compound, symmetry, system, functional, remark, result, measured
HfZr2Ag, "P4/mmm, tetragonal", -, HSE, doubtful: it includes the strain energy of another functional's geometry, E_f -0.06 eV/atom, -
C16H6S6, "C2/c, monoclinic", -, r2SCAN+D3(BJ), -, lattice parameter a 33.45 Å; b lattice parameter 3.869 Å; c lattice constant 11.07 Å; crystallographic density D_x 1.845 g/cm3; average nearest-neighbor distance ⟨d_NN⟩ 1.331 Å; lattice angle β of the conventional cell 101.0 degrees, "a = 33.689, b = 3.883, c = 11.105 Å (160 K, X-ray diffraction, on the paper's own axes)"
Ba2CoAuN2, "Pmmm, orthorhombic", -, r²SCAN, -, D(E) averaged from about 0.4 eV below to about 0.4 eV above E_F 0.232 states/eV per atom; largest on-site spin moment 1.439 μ_B, -
Ni2Mo3O8, P63mc, +1% biaxial strain in the (0001) plane, GGA-PBEsol, doubtful: this method may have relaxed the cell to another structure than the given one, D(E) averaged from about 0.4 eV below to about 0.4 eV above E_F 0.416 states/eV per atom; spin polarisation of the electronic states near the Fermi level -33.84 %; largest on-site spin moment 1.455 μ_B; strain energy per atom 2.349 meV/atom; mean biaxial stress (tension positive) 3.496 GPa, "unstrained Ni2Mo3O8 (hexagonal, polar honeycomb M2Mo3O8 type, P63mc): ordered moment 1.47 μB (single crystal, for Ni, 2 K, single-crystal neutron diffraction)"
C4H5N3O2, "P1, triclinic", +2% uniaxial strain along [010], DD-r2SCANH, -, theoretical E_g^dir 5.129 eV, -
Pd6NiGa, "P4/mmm, tetragonal", -, optPBE-vdW, -, mean atomic volume 14.8 Å³ per atom, -
Sn2PbSi5, "Cmm2, orthorhombic", -, SevenNet-0 (machine-learned potential), doubtful: it relaxed to a cell whose proportions differ from the given one's by over 8%, mean atomic volume 26.3 Å³ per atom, -
Zr5Cu3, P4/mmm, +1.5% biaxial strain in the (001) plane, EAM (force field), -, mean atomic volume 19.3 Å³ per atom, -
Ga4Al3P2As5, "Imm2, orthorhombic", -, HSEsol, -, theoretical band-gap energy 1.99 eV, -
LiRhSe2, "P-3m1, trigonal", at 4 GPa, WC, -, mean atomic volume 16.6 Å³ per atom, -
Pt2Ag3, I4/mmm, -, r²SCAN, -, bulk modulus K 157 GPa, -
Zn3Mg2S4Se, "I-4m2, tetragonal", -, SevenNet-l3i5+D3(BJ) (machine-learned potential), -, bulk modulus K 68 GPa, -
CH6BF4N3, R3m, at 2 GPa, HISS, -, theoretical E_g^dir 8.278 eV; hole eff. mass (directional harmonic avg.) 3.153 m₀, CH6BF4N3 (R3m) at ambient pressure: optical gap 6.42 eV (UV transmission cut-off edge)
LaMgAl4, "F-43m, cubic", -, GGA-PBEsol, -, min. optical phonon freq. at Γ (imag. as negative) 136.4 cm^-1, -
Ni3Cu2Al, "C2/m, monoclinic", -, GGA-PBEsol, -, mean atomic volume 11.0 Å³ per atom, -
Pt2NiCu2Al5, "Cm, monoclinic", -, EAM (force field), doubtful: it relaxed to a cell whose proportions differ from the given one's by over 8%, mean atomic volume 15.2 Å³ per atom, -
C4Cl6Ge2O4Ru, "P2_1/c, monoclinic", at 2 GPa, optB88-vdW, doubtful, hole eff. mass (directional harmonic avg.) 3.636 m₀, -
C6H4BBrO2, "C2/c, monoclinic", -1.5% biaxial strain in the (001) plane, LDA, doubtful, hole eff. mass (directional harmonic avg.) 2.992 m₀, -
C7H4BrNS, "P2_1, monoclinic", at 4.5 GPa, GW (G0W0@PBEsol), -, theoretical E_g^dir 3.625 eV, -
KCu4Bi3, "P4/mmm, tetragonal", -, WC, -, E_f 0.15 eV/atom, -
FeSi-type CrGe, -, at 3 GPa, GGA-PBEsol, -, mean atomic volume 12.8 Å³ per atom, -
Co6TiSi4, "P-6m2, hexagonal", -, GGA-PBEsol, -, D(E) averaged from about 0.4 eV below to about 0.4 eV above E_F 0.754 states/eV per atom, -
Ni2GeO4, "Fd-3m, cubic", +3% uniaxial strain along [110], HSE, -, theoretical band-gap energy 3.77 eV, -
Ti3Se5, "C2/c, monoclinic", +2.4% uniaxial strain along [010], r²SCAN, -, mean atomic volume 21.2 Å³ per atom, -